Simulation summary

crystal, space group, system, functional, remark, highest phonon wavenumber at q = 0 (without LO–TO splitting) [cm^-1], lab value
YLuO3, P3m1, on the lattice of LaLuO3, GGA-PBEsol, without LO-TO splitting, 477, -
zincblende GeSi, -, (001) plane strained biaxially by +1%, GGA-PBE, without LO-TO splitting, 393, "Si0.5Ge0.5 (diamond-type random alloy, Fd-3m): highest zone-centre phonon 490 cm⁻¹ (film, 300 K, Raman scattering)"
lanthanum yttriate, #164, -, GGA-PBEsol, without LO-TO splitting, 543, -
F2HLi, #166, (0001) plane strained biaxially by +2%, GGA-PBE, doubtful; without LO-TO splitting, 1610, -
InN4Sc2Y, #123, -, MACE-MPA-0 (machine-learned potential), without LO-TO splitting, 629, -
MoNSc3, #221, -, PET-OMat-S (machine-learned potential), without LO-TO splitting, 435, -
α-SnO, P4/nmm, "+2.4% biaxial strain in the (001) plane, other dimensions held", r²SCAN+D3(BJ), without LO-TO splitting, 433, -
half-Heusler MgNiBi, F-43m, at 1 GPa, DFT-LDA, without LO-TO splitting, 233, -
CdZnAl4O8, F-43m, -, GGA-PBEsol, without LO-TO splitting, 815, -
Al2TaZr, #156, -, PET-MAD-S 1.6 (machine-learned potential), without LO-TO splitting, 380, -
AgCd, #221, in the unit cell of MgAg, GGA-PBE, without LO-TO splitting, 137, -
GeSSe, P3m1, -, DFT-LDA, without LO-TO splitting, 349, -
BrCl2Cu3, #71, -, PET-OMat-S (machine-learned potential), without LO-TO splitting, 173, -
As4In5P, #82, "(001) in-plane biaxial strain of +2%, no out-of-plane cell relaxation", SevenNet-0 (machine-learned potential), without LO-TO splitting, 267, -
CuSi2Zr, #129, -, PET-MAD-S 1.6 (machine-learned potential), without LO-TO splitting, 365, -
rutile NiF2, P42/mnm, -, PET-OMat-S (machine-learned potential), not the ground state; without LO-TO splitting, 507, -